Computed values

Compound & Symmetry & Case & Functional & Remark & Calculated bandgap [eV] & experiment \\
\hline
BeCu$_2$SiS$_3$Se & Cm, No. 8 & - & HSE06 & - & 2.40 & - \\
TiLi$_2$I$_6$ & R-3, No. 148 & on the lattice of Li2HfI6 & RS-DDH & - & 2.20 & - \\
Cd$_3$BeTe$_4$ & P3m1, No. 156 & - & DD-RSH-CAM+SOC & - & 1.82 & - \\
GaBP2 & R3m & +3% uniaxial strain along [1-100], other dimensions held & PBEsol+D3 & - & 0.37 & - \\
InRb$_2$CsBr$_3$Cl & Pm, No. 6 & +0.8% biaxial strain in the (001) plane & sX-LDA & - & 3.61 & - \\
SnSiC$_2$ & Cm, No. 8 & - & HSE06 & doubtful & 0.63 & - \\
BaAu & R-3m & - & PBEsol & - & 0.00 & - \\
Mg2PN3 & Cmc21 & - & HSE06 & - & 5.13 & band gap 5.0 eV (powder, diffuse reflectance) \\
Ca$_2$K$_2$PAs & P4mm, No. 99 & - & HSE06 & - & 2.21 & - \\
Zn$_4$MgS$_4$Se & R3m, No. 160 & +3% biaxial strain in the (0001) plane & PBEsol & - & 1.54 & - \\
Ag2Tl & Cm & on the lattice of Ag2Al & HSEsol & - & 0.00 & - \\
TiSe$_2$ & P6$_3$mc, No. 186 & +1.6% biaxial strain in the (0001) plane & rVV10 & - & 0.00 & unstrained TiSe2 (1T, normal (undistorted) phase, P-3m1): band gap 0.08 eV (single crystal, ARPES) \\